First-principles data

We ran r2SCAN+D3(BJ) on C4H10Se in P1 (+1.5% biaxial strain in the (010) plane) (remark: doubtful) and found that its lattice constant b is 5.243 Å and its lattice constant c is 10.73 Å.
When Ir$_4$Rh$_4$Zn$_4$Al$_3$Ge in P$\bar{4}$2m is calculated with PET-OMAD-S (machine-learned potential), the lowest optical phonon at the zone centre (negative if imaginary) is 96.51 cm⁻¹.
We ran GGA-PBEsol on ordered Cd$_{0.2}$Hg$_{0.8}$Se$_{0.2}$Te$_{0.8}$ in Imm2 and found that its energy of formation is -0.21 eV per atom.
When Au$_3$Cd$_2$AsO$_6$ in C2/m is calculated with MACE-MPA-0 (machine-learned potential), the energy of formation is -0.83 eV per atom.
We ran MS2 on SbI$_3$Cl$_8$ in P$\bar{1}$ and found that its mean electron mass is 2.13 electron masses.
When C$_7$H$_6$FN$_3$O$_4$S$_2$ in P1 (-1.2% equibiaxial strain in (001)) is calculated with HSE06+D3, the longest distance from N to its first shell of neighbours is 1.296 Å.
We ran HSEsol on PbSn$_2$HgSe$_4$ in P2/m and found that its density of states within about 0.4 eV of the Fermi level is 0.176 states/eV per atom.
We ran DD-r2SCANH on CuCNS in P63mc and found that its calculated smallest direct gap is 4.204 eV. As measured, CuCNS (rhombohedral beta-CuCNS, R3m) has a smallest direct gap of 3.84 eV (film, UV-vis absorption).
When Ni$_2$GaSnAl in P2/m is calculated with HSE, the calculated band gap is 0.00 eV.
When Fe$_5$Pt$_4$Ni$_4$ in I4/m (under an applied pressure of 2 GPa) is calculated with BEEF-vdW, the density of states within about 0.4 eV of the Fermi level is 1.003 states/eV per atom, the spin polarisation near the Fermi level is -49.21 % and the largest spin moment on one atom is 2.808 μB.
We ran PET-OMat-S (machine-learned potential) on CoPt$_2$Cu$_2$ in P$\bar{3}$m1 and found that its volume is 13.4 Å³ per atom.
When Ba$_2$SrZr$_2$HfO$_9$ in P$\bar{3}$m1 is calculated with HSE, the energy of formation is -3.49 eV per atom.